LuAlBr6 (C2) / rVV10 / conduction-band effective mass: 0.53 m0
Pt3Cu2 (R-3m), at 4 GPa / PBEsol / atomic volume: 13.5 Å^3/atom
InGeSb (Cm), on the lattice of InGeBi / SevenNet-0 (machine-learned potential) (remark: doubtful: it relaxed to a cell whose proportions differ from the given one's by over 8%; without LO-TO splitting) / highest Γ-point phonon frequency: 110 cm^-1
InAl2N3 (P-3m1) / HSE12 / calculated minimum direct band gap: 4.641 eV
orthorhombic Ba2In2O5, +2.4% uniaxial strain along [100], other dimensions held / LDA / calculated band gap E_g: 0.78 eV; vs experimental value: Ba2In2O5 (Ima2): optical gap 2.94 eV (at an unstated temperature, by diffuse reflectance spectroscopy, on a polycrystal)
Zr2Nb2CN (P2/m) / SevenNet-0 (machine-learned potential) / Hill-averaged shear modulus G_H: 52.39 GPa / VRH Young's modulus: 142.2 GPa / Poisson's ratio (Hill): 0.357 / longitudinal sound speed in the polycrystalline material: 5.762 km s⁻¹ / v_t (polycrystal): 2.715 km s⁻¹ / elastic Debye temperature θ_D: 366.0 K
chalcopyrite CuInSe2 (I-42d), +1.6% uniaxial strain along [110] / r²SCAN (remark: doubtful: the gap is so narrow that the bands may be crossed or inverted) / calculated minimum direct band gap: 0.037 eV; vs experimental value: unstrained CuInSe2 (chalcopyrite, I-42d): band gap 1.02 eV (300 K)
VMoS2Se2 (P-6m2) / rVV10 (remark: without LO-TO splitting) / highest Γ-point phonon frequency: 382 cm^-1
LuScB2O6 (R-3), +0.5% uniaxial strain along [0001] / r²SCAN / atomic volume: 10.7 Å^3/atom
BaIrNiAg (R3m) / MACE-MPA-0 (machine-learned potential) / elastic constant C44: 13.55 GPa / Poisson's ratio (Hill): 0.327 / longitudinal sound speed in the polycrystalline material: 3.228 km s⁻¹ / v_t (polycrystal): 1.636 km s⁻¹ / elastic Debye temperature θ_D: 190.6 K
kagome FeGe / HSE06 / calculated band gap E_g: 0.00 eV; vs experimental value: band gap 0 eV (hexagonal kagome (CoSn type), metallic, no gap)
ScHf3O2S2 (P3m1), on the lattice of ScHf3C2S2 / r²SCAN / density of states N(E) averaged over approximately E_F ± 0.2 eV: 0.715 states/eV per atom
ZnCN2 (R-3m) / PBEsol / formation energy: -0.05 eV/atom
Cd2SnO4 (Pbam), -2.4% biaxial strain in the (100) plane / MACE-MPA-0 (machine-learned potential) / strain energy E_s: 10.82 meV/atom / mean in-plane normal stress in the tension-positive convention: -5.643 GPa
Sn3MgO4 (Amm2), +3% shear strain between [010] and [100] / r2SCAN+rVV10 / strain energy E_s: 4.463 meV/atom / shear stress: 2.792 GPa
CaWSe2O2 (I41) / PBEsol (remark: doubtful) / conduction-band effective mass: 1.00 m0
SrAg2Zn (R3m) / vdW-DF-cx / density of states N(E) averaged over approximately E_F ± 0.2 eV: 0.418 states/eV per atom / ⟨v_F⟩: 7.810 10⁵ m/s
TiMg2 (P6/mmm) / LDA / density of states N(E) averaged over approximately E_F ± 0.2 eV: 1.231 states/eV per atom / ⟨v_F⟩: 2.265 10⁵ m/s
LaPtSn (P-6m2) / HSE06 / density of states N(E) averaged over approximately E_F ± 0.2 eV: 0.326 states/eV per atom / ⟨v_F⟩: 6.189 10⁵ m/s
Li2TiTeO6 (Fm-3m) / LDA / conduction-band effective mass: 0.46 m0
CaMgGe (P4/nmm) / PET-OMat-S (machine-learned potential) / elastic constant C44: 33.93 GPa / Poisson's ratio (Hill): 0.203 / longitudinal sound speed in the polycrystalline material: 5.206 km s⁻¹ / v_t (polycrystal): 3.176 km s⁻¹ / elastic Debye temperature θ_D: 362.1 K
ordered Sn0.25Si0.75O2 (Pmmm) / PET-OMat-S (machine-learned potential) / min. optical phonon freq. at Γ (imag. as negative): 112.0 cm^-1 / lattice thermal conductivity (κ_xx + κ_yy + κ_zz)/3 at 300 K: 12.61 W/m-K / directionally averaged lattice thermal conductivity at 300 K without isotope scattering: 12.82 W/m-K
BiTaO4 (Cmc21) / HSE06 / calculated minimum direct band gap: 4.339 eV; vs experimental value: BiTaO4 (P-1): band gap 3.06 eV (powder, UV-vis diffuse reflectance)
TaZrCrMo3 (R3m) / HSE06 / elastic constant C44: 66.41 GPa / Poisson's ratio (Hill): 0.352 / longitudinal sound speed in the polycrystalline material: 5.704 km s⁻¹ / v_t (polycrystal): 2.724 km s⁻¹ / elastic Debye temperature θ_D: 357.6 K